With DFT-r2SCAN, we obtain for Al3Li3SiCl16 (space group P-43n) (remark: without LO-TO splitting) a maximum zone-center phonon frequency (no LO-TO splitting) of 605 cm⁻¹.
Calculations on Rh3LaC (space group Pm-3m) with DFT-r2SCAN yield an average volume per atom of 15.2 A^3/atom.
With G0W0 with spin-orbit coupling, we obtain for lead metavanadate (space group C2/m) a calculated energy band gap of 3.21 eV. Experiment gives PbV2O6 (Pnma) a band gap of 2.6 eV.
With DFT-HSE06, we obtain for SrPoO3 (space group R3c) an average volume per atom of 17.3 A^3/atom.
With r2SCAN+rVV10, averaged at 300 K, we obtain for CdCl2-type NiI2 (space group R-3m) a mean hole effective mass m_h* of 1.67 m_0.
Calculations on Nb3Se2 (space group I4/mmm) with optB86b-vdW yield an average volume per atom of 19.5 A^3/atom.
With DFT-HSE06, we obtain for GaGeSiP (space group R3m) a magnetization M of 0.00 μB/atom.
With DFT-r2SCAN, we obtain for Ni2NdAs2 (space group I4/mmm) a ρ_calc of 8.23 g cm⁻³, an energy relative to competing phases of 23 meV per atom and an electronic density of states at the Fermi level N(E_F) of 0.37 per eV per atom.
With HSE06, on the structure from r2SCAN, of the electrons alone, at long wavelengths, we obtain for Rb2WO4 (space group C2/m) a n_HSE06 of 1.577 and a birefringence at the HSE06 level of 0.013.
Calculations on tetragonal strontium molybdate with DFT-r2SCAN yield a ρ_calc of 4.69 g cm⁻³, an energy relative to competing phases of -271 meV per atom and an atomisation energy per atom of 5.90 eV per atom. In experiments on it, the density is 4.662 g/cm³ (scheelite).
Calculations on TaKO2Cl2 (space group P4/mmm) with DFT-r2SCAN yield an electronic dielectric constant of 3.76, a wavenumber of the softest optical phonon of -115 cm⁻¹, a highest phonon frequency at Γ with the non-analytical term correction of 782 cm⁻¹, a greatest of the three principal refractive indices of 1.99 and a largest principal Born effective charge of Ta of 9.89 e.
Calculations on Ir2P (space group Fm-3m) with DFT-r2SCAN yield a phonon-limited resistivity at 300 K along the most conductive direction (r2SCAN) of 3.83 μΩ-cm, a ratio of the largest to the smallest principal resistivity calculated with r2SCAN of 1, a Ziman resistivity ρ_e-ph at T = 77 K of 0.62 μΩ-cm, a temperature coefficient of the phonon-limited resistivity at 300 K in r2SCAN of 0.37 % per K, a Drude relaxation time at 300 K (r2SCAN) of 20.3 fs and a Drude plasma frequency calculated with r2SCAN of 7.94 eV.
Calculations on Cs2TiBr6 (space group Fm-3m) with the Bethe-Salpeter equation (on r2SCAN's bands) yield a lowest singlet exciton binding energy from the Bethe–Salpeter equation of 1.359 eV, an energy offset ΔE of the lowest optically bright exciton from the lowest singlet state of 375 meV, a total oscillator strength of the lowest bright exciton of 0.79 per nm³, an oscillator strength f of the lowest-energy bright exciton, maximized over light polarization of 0.8 per nm³ and an energy of the lowest singlet exciton relative to the lowest triplet of 150.3 meV.
With DFT-r2SCAN, we obtain for In2SeS (space group R3m) an average hole effective mass (r2SCAN) of 0.35 m_0, a DOS effective mass of electrons m_de of 0.15 m_0, an effective electron mass m_n* in the direction of lowest mass of 0.11 m_0, a maximum directional electron effective mass of 0.18 m_0, a CB to CB+1 separation ΔE at the CBM k-point of 1.94 eV and a hole density-of-states effective mass of 0.80 m_0.
With DFT-PBEsol, we obtain for BiPb3Ni4Zr4 (space group P-43m) an ω_ln of 18.6 meV and a twice the first moment of the Eliashberg function α²F(ω) of 58 meV².
With DFT-r2SCAN, we obtain for Cu2Li3SbO6 (space group C2/c) a magnetization M of 0.00 μB/atom.
With r2SCAN+D3, we obtain for barium pernitride (space group I4/mmm) a magnetization M of 0.00 μB/atom.
With DFT-r2SCAN, we obtain for CuY2O2 (space group I4/mmm) a photon-energy span of the optically clear window above the lowest-lying plasmon mode of 0.00 eV, a width of the hyperbolic energy window of 1.42 eV, a chroma in the L*a*b* color space of 8, a perceptual lightness L* of 54, an a* value of -1 and a b* (yellowness/blueness) of -8.
Calculations on Pb3CN2S2 (space group C2/m) with r2SCAN+rVV10 yield a frequency of the softest optical mode at the Brillouin-zone center of 25 cm⁻¹ and a highest phonon frequency at Γ with the non-analytical term correction of 2155 cm⁻¹.
With DFT-r2SCAN, we obtain for As8O11 (space group P1) an average volume per atom of 17.2 A^3/atom.
Calculations on KInO2 (space group R-3m) with DFT-r2SCAN yield a DOS effective mass of electrons m_de of 0.33 m_0, an effective electron mass m_n* in the direction of lowest mass of 0.30 m_0, a maximum directional electron effective mass of 0.42 m_0, a CB to CB+1 separation ΔE at the CBM k-point of 3.79 eV, a hole density-of-states effective mass of 10.99 m_0 and a m_h* along the lightest direction of 1.63 m_0.
With DFT-r2SCAN, we obtain for copper antimony diselenide (space group P3m1) a ρ_calc of 6.06 g cm⁻³, an energy relative to competing phases of 50 meV per atom and an atomisation energy per atom of 3.07 eV per atom.
With a learned potential, harmonic, on a structure that the potential relaxed and DFT didn't, we obtain for OsSbP (space group P2_1/c) (element: Sb) a minimum optical mode frequency at Γ from a machine-learning force field (MLFF, imaginary modes negative) of 90 cm⁻¹, a ML-potential frequency of the top Gamma-point phonon excluding the LO shift of 432 cm⁻¹, a lowest phonon frequency at cell-doubling wavevectors from a machine-learning potential (negative if imaginary) of 73 cm⁻¹, a frequency of the most unstable phonon mode with a machine-learned interatomic potential (negative, or 0 if all modes are stable) of 0 cm⁻¹, a highest phonon frequency from a machine-learned interatomic potential of 432 cm⁻¹ and a MLIP-predicted mean phonon wavenumber of 225 cm⁻¹.
Calculations on Na3KH4 (space group Pm-3m) with HSE06+D3 yield a calculated smallest valence-to-conduction band separation at the same k-point of 4.60 eV, a ρ_calc of 1.54 g cm⁻³ and an energy relative to competing phases of 60 meV per atom.